HSE06 run on (0 1 0) Pb4SnSe5 surface [R-3m], 8.6-Å-thick slab finished: calculated Eg = 1.31 eV
HSE06@PBE run on (11-20) SnSi5 surface [P3m1], H-terminated 4.0 Å slab finished: calculated Eg = 2.75 eV
PBEsol run on (11-20) Ga3AlN4 surface [P3m1], 4.8-Å-thick slab finished: calculated Eg = 1.31 eV [experiment: Al0.25Ga0.75N (alloy): optical gap 4.2 eV (film, nanostructure, 10 K, approximate absorption edge, waveguide layer in GaN quantum dot heterostructure, photoluminescence excitation)]
HSEsol run on alpha-quartz SiO2 [P3221] finished: calculated Eg = 7.49 eV [experiment: band gap 9.0 eV (quartz, approximate)]
r2SCAN+D3(BJ) run on Hf4TiSe10 [C2/m] finished: calculated Eg = 0.34 eV
PBEsol+U run on HfZrTi2O8 [I-4] finished: calculated Eg = 3.30 eV
optB86b-vdW run on hafnium(IV) selenide, sheet finished: calculated Eg = 0.85 eV
HSE06@PBE run on WMoS2Se2 [Cm], sheet, 1-layer-thick film finished: calculated Eg = 2.28 eV [experiment: WMoS2Se2 (alloy, P63/mmc): optical gap 1.74 eV (nanostructure, UV-Vis absorbance)]
HSE06@PBE run on antimony(III) selenide [Pnma], sheet, number of layers: 3 finished: calculated Eg = 1.24 eV [experiment: bulk Sb2Se3 (orthorhombic, Pnma): band gap 1.2 eV (0 K, approximate)]
PBEsol+D3(BJ) run on silver indium diselenide [P4/nmm] finished: calculated Eg = 0.00 eV [experiment: AgInSe2 (chalcopyrite, I-42d): band gap 1.22 eV (13 K, optical absorption)]
HSE06@PBE run on SnGeSi6O16 [C2] finished: calculated Eg = 5.98 eV
LDA run on (11-20) Si3C surface [R3m], 3.4-Å-thick slab finished: calculated Eg = 0.75 eV